[r2SCAN] Cu3NbTeSe3 (R3m): calculated least direct gap with spin-orbit coupling = 1.82 eV
[r2SCAN] Li2SnF6 (lithium hexafluorostannate) (P42/mnm): calculated least direct gap with spin-orbit coupling = 6.22 eV
[r2SCAN] BiPdSbO6 (P312): calculated least direct gap with spin-orbit coupling = 1.52 eV
[r2SCAN+rVV10] Bi3InS6 (Cmc21): calculated least direct gap with spin-orbit coupling = 1.24 eV
[r2SCAN] BaHgO2 (R-3m): calculated least direct gap with spin-orbit coupling = 3.01 eV
[r2SCAN+rVV10] SrI2·H2O (Pnma): calculated least direct gap with spin-orbit coupling = 3.89 eV
[r2SCAN] Sn6SiO8 (F-43m): calculated least direct gap with spin-orbit coupling = 2.04 eV
[r2SCAN] Na3WO4Cl (P4/nmm): calculated least direct gap with spin-orbit coupling = 5.31 eV
[r2SCAN] TlH5P2O8 (C2/c): calculated least direct gap with spin-orbit coupling = 5.32 eV
[r2SCAN+rVV10] Rb3Sc3ThTe8 (R-3m): calculated least direct gap with spin-orbit coupling = 0.90 eV
[r2SCAN] TlTaWO6 (Ima2): calculated least direct gap with spin-orbit coupling = 3.66 eV
[r2SCAN+rVV10] LaBi5O9 (Cm): calculated least direct gap with spin-orbit coupling = 1.47 eV
[r2SCAN+rVV10] MgCd3Te4 (Amm2): calculated least direct gap with spin-orbit coupling = 1.28 eV
[r2SCAN] Cs2TlTaO4 (Imm2): calculated least direct gap with spin-orbit coupling = 4.22 eV
[r2SCAN+rVV10] SnBr2 (tin(II) bromide) (Pnma): calculated least direct gap with spin-orbit coupling = 2.64 eV [measured: band gap = 3.4 eV (powder, 300 K, diffuse reflectance)]
[r2SCAN] ThOTe (thorium oxytelluride) (P4/nmm): calculated least direct gap with spin-orbit coupling = 0.79 eV [measured: optical gap = 1.45 eV (at an unstated temperature, by optical absorption, on a single crystal)]
[r2SCAN] Rb3KRe2O9 (P63/mmc): calculated least direct gap with spin-orbit coupling = 2.30 eV
[r2SCAN] Ta2O5 (Pbam): calculated least direct gap with spin-orbit coupling = 3.52 eV [measured: Ta2O5 (Amm2): band gap = 4.0 eV (powder, diffuse reflectance)]
[r2SCAN+rVV10] Tl6HgBr8 (R-3): calculated least direct gap with spin-orbit coupling = 2.18 eV
[r2SCAN] BiInTa2O8 (P-1): calculated least direct gap with spin-orbit coupling = 3.53 eV
[r2SCAN] Ba4Ta2WO12 (R3m): calculated least direct gap with spin-orbit coupling = 3.27 eV
[r2SCAN+rVV10] Ga2HfF6 (P42/mnm): calculated least direct gap with spin-orbit coupling = 4.23 eV
[r2SCAN+rVV10] Mg3Ge6Sb8 (P4332): calculated least direct gap with spin-orbit coupling = 0.76 eV
[r2SCAN+rVV10] PtSe2 (platinum diselenide) (R-3m): calculated least direct gap with spin-orbit coupling = 0.87 eV